With WC, we obtain for Ba3Ni2O6 (I4/mmm, No. 139) a density of states within about 0.4 eV of the Fermi level of 0.715 states/eV per atom, a spin polarisation near the Fermi level of -8.48 % and a largest spin moment on one atom of 0.775 μB. Calculations on a Ni_In center in body-centered tetragonal In (sublattice concentration 1/32) with vdW-DF-C09 (remark: doubtful: it includes the strain energy of another functional's geometry) yield a substitution energy of 0.91 eV. Calculations on the Pt5Pd4(001) surface (Immm, No. 71) (11.7 Å thick layer) with r2SCAN yield a work function of 5.51 eV. Calculations on the Zr2Nb2C3(11-20) surface (R-3m, No. 166) (6.4 Å thick layer) with r2SCAN yield a surface energy of 2.82 J/m². With HSE06+D3, we obtain for an atomically thin sheet of LiYI4 (P2/m, No. 10) (1L) an ionization energy of 7.01 eV. Calculations on Ni2SnSb (Pmmn, No. 59) with r²SCAN+rVV10 (remark: doubtful: it includes the strain energy of another functional's geometry) yield a formation energy of -0.29 eV per atom. Calculations on a Ba_La center in LaGa2Al2 (I4/mmm, No. 139) (sublattice concentration 1/9) with HSE06 (remark: doubtful: it includes the strain energy of another functional's geometry) yield a substitution energy of 0.92 eV. Calculations on the BaPtSi3(100) surface (I4mm, No. 107) (11.0 Å thick layer) with GAM yield a density of states within about 0.2 eV of the Fermi level of 0.442 states/eV per atom. Calculations on a neutral Se_S center (site 2 of 2) in Zn8S4Se3Te (Pmm2, No. 25) (pure-element reservoirs, 32-atom supercell) with PET-MAD-S 1.6 (machine-learned potential) yield a formation energy of 0.25 eV. Calculations on Mg2PtSn (P63/mmc, No. 194) with PET-OMat-S (machine-learned potential) yield an elastic constant C44 of 32.60 GPa, a Poisson's ratio (Hill average) of 0.325, a longitudinal speed of sound in a polycrystal of 4.173 km/s, a transverse speed of sound in a polycrystal of 2.125 km/s and an elastic Debye temperature of 261.6 K. Calculations on Cu3Zn (C2/m, No. 12) with r²SCAN+D3(BJ)-ATM yield a density of states within about 0.4 eV of the Fermi level of 0.256 states/eV per atom. Calculations on the (110) surface of CaLa4Zn5 (P4/mmm) (5.2 Å film) with vdW-DF2 yield a work function of 3.25 eV. With PBEsol, we obtain for Ca2AgGa3Ge4 (P-4m2, No. 115) a density of states within about 0.4 eV of the Fermi level of 0.337 states/eV per atom. Calculations on the MnFe2Pt8(100) surface (C2/m, No. 12) (13.3 Å thick layer) with HSE06 yield a computed band gap of 0.00 eV. Calculations on Mn2VB4 (P1, No. 1) with PBEsol yield a volume of 7.9 Å³ per atom. Calculations on V4O3F5 (Imm2) with SOGGA yield a largest spin moment on one atom of 2.275 μB. Calculations on the (10-10) surface of Cs4RbCuSb2 (R-3m) (9.1 Å film) with r²SCAN+SOC (remark: doubtful: it includes the strain energy of another functional's geometry) yield a surface energy of 0.25 J/m². Calculations on a neutral V_Zr center (12-fold site) in Zr4PdAg (P4/mmm, No. 123) (cell size N_atoms = 24) with r2SCAN yield a density of states within about 0.4 eV of the Fermi level of 0.796 states/eV per atom. Calculations on an atomically thin sheet of WMoSSe3 (P21/m, No. 11) (2-layer slab) with HSE06 yield a computed smallest direct gap of 2.008 eV. Calculations on MgLaCuAsP (Cm, No. 8) with vdW-DF2 (remark: doubtful: it includes the strain energy of another functional's geometry) yield an energy of mixing from MgLaCuP2 and MgLaCuAs2 in the P3m1 structure of 6.894 meV/atom. With LDA, we obtain for a neutral Mg_Pd center in MgPdCuO4 (Imma, No. 74) (cell size N_atoms = 28) (remark: doubtful: the moment doesn't fit the electron count, so bands are partly filled on this k-mesh) a net spin moment of the cell of 4.546 μB and a largest spin moment on one atom of 0.580 μB. With r2SCAN, we obtain for C substituting for N (next to 4 In and 2 Sc) in YSc3In2N6 (P2/m) (1 in 12) a computed widest gap near the Fermi level of 0.678 eV and a computed gap between filled and empty levels of 0.000 eV. Calculations on BaMg6Au4 (P-6m2, No. 187) with PBEsol yield a formation energy of -0.55 eV per atom. Calculations on a neutral Ga_Cr center in Ti2Cr2GaS8 (Imm2, No. 44) (cell size N_atoms = 26) with r2SCAN yield a density of states within about 0.4 eV of the Fermi level of 0.115 states/eV per atom, a spin polarisation near the Fermi level of 59.86 %, a net spin moment of the cell of 10.92 μB and a largest spin moment on one atom of 2.800 μB. Calculations on the Ru2IrSi3(101) surface (P4/mmm, No. 123) (5.6 Å thick layer) with mBEEF (remark: doubtful) yield a density of states within about 0.2 eV of the Fermi level of 0.351 states/eV per atom. Calculations on Ru2CuO6 (P42/mnm) with vdW-DF yield a computed band gap of 0.00 eV. Calculations on a Pt_Pd center in TiPdSi (Pnma, No. 62) (sublattice concentration 1/8) with r²SCAN+D3(BJ) yield a substitution energy of -0.62 eV. Measurements on NaNpCO5 (Pmn21) find a volume of 14.16 Å³/atom (diffraction). Calculations on NaNpCO5 (Pmn21, No. 31) with PBEsol yield a volume of 14.4 Å³ per atom. Calculations on an I_Se center (site 1 of 3) in ordered Mg0.4Cd0.6Se (I-4m2, No. 119) (sublattice concentration 1/25) with r2SCAN yield a lattice constant a of 4.316 Å, a lattice constant c of 30.41 Å, a mean distance from the doped site to its 4 nearest neighbours of 3.026 Å and a change in volume per atom of 1.977 %. Calculations on ZnCd3Ta2N6 (C2/m, No. 12) with vdW-DF-C09 (remark: doubtful: it includes the strain energy of another functional's geometry) yield an energy of mixing from Cd2TaN3 and Zn2TaN3 in the C2/m structure of 20.25 meV/atom. Calculations on the (100) surface of MnPt2Cu6 (C2/m) (10.5 Å film) with LDA (remark: not the ground state) yield a density of states within about 0.2 eV of the Fermi level of 0.450 states/eV per atom, a spin polarisation near the Fermi level of -7.55 % and a largest spin moment on one atom of 3.463 μB. With r2SCAN, we obtain for a neutral In vacancy (site 1 of 3) in PdIn6 (P4/mmm) (28-atom cell) a mean outward shift of the defect site's first shell of neighbours of -0.073 Å and a largest shift of a host atom of 0.124 Å.